Calculated properties

PbCaV2O6 (space group P4/mmm) by DFT (PBEsol) (remark: doubtful) => net spin moment 0.07 Bohr magnetons per atom
tetragonal HfO2, (001) plane strained biaxially by +2.25%, remaining dimensions unchanged by DFT (PBE) => total energy per atom referenced to zero strain 19.69 meV per atom, mean in-plane stress σ∥ (positive = tensile) 12.12 GPa
Se2Zr (space group P-3m1) by GFN1-xTB (tight binding) (remark: doubtful: it relaxed to a cell whose proportions differ from the given one's by over 8%) => volume per atom 24.5 Å³ per atom
Tl3VSe4 (space group I-43m), -4.5% biaxial strain in the (001) plane, other dimensions held by DFT (PBEsol) => total energy per atom referenced to zero strain 29.26 meV per atom, mean in-plane stress σ∥ (positive = tensile) -3.927 GPa
ordered Cd0.5Zn0.5O (space group P4/mmm) by vdW-DF-C09 => density of states within about 0.2 eV of the Fermi energy 0.072 states/eV per atom
cubic O3SrTi, +1% biaxial strain parallel to (001) by DFT (PBEsol) => total energy per atom referenced to zero strain 2.576 meV per atom, mean in-plane stress σ∥ (positive = tensile) 3.708 GPa
CGe2O6 (space group C2) by PBE0@PBE => calculated E_gap 6.02 eV
B2GeO6Pb (space group R-3), (0001) plane strained biaxially by -1.5%, remaining dimensions unchanged by CHGNet 0.3.0 (machine-learned potential) => total energy per atom referenced to zero strain 5.504 meV per atom, mean in-plane stress σ∥ (positive = tensile) -5.113 GPa
GaMg2Ni3 (space group R-3m), +4.5% [1-100] uniaxial strain by DFT (PBEsol) => volume per atom 13.8 Å³ per atom
MoReSe4 (space group P-6m2), at p = 3 GPa by MS2 => density of states within about 0.2 eV of the Fermi energy 0.516 states/eV per atom
wurtzite MgTe (space group P63mc), started as wurtzite by DFT (PBEsol) => volume per atom 33.4 Å³ per atom [measured: volume 33.00 Å³/atom (diffraction)]
stannite CuGaS4Zn2, -0.75% [001] uniaxial strain by DFT (PBEsol) (remark: doubtful) => εs 9.8
AuBi2Cu5Sn4 (space group Cm) by DFT (PBEsol) => density of states within about 0.4 eV of the Fermi energy 0.374 states/eV per atom
AlN (space group P6_3/mmc) by DFT-LDA => calculated E_gap 1.90 eV [measured: AlN (2H, P63mc): band gap 6.2 eV (300 K)]
ReO3-type MoO3 (space group Pm-3m), same cell size and shape as OsO3 by DFT (PBE) => shear modulus (VRH average) 116.9 GPa, Hill Young's modulus EH 302.4 GPa, C12 59.71 GPa, C44 59.99 GPa, shear sound speed (polycrystalline) 5.128 km/s, Debye temperature ΘD from the average sound velocity 716.6 K [measured: unstrained MoO3 (Pnma): Debye temperature 340 K (calorimetric, specific heat)]
AlGa2In2N5 (space group Imm2) by GFN1-xTB (tight binding) (remark: without LO-TO splitting) => top zone-centre optical mode 504 1/cm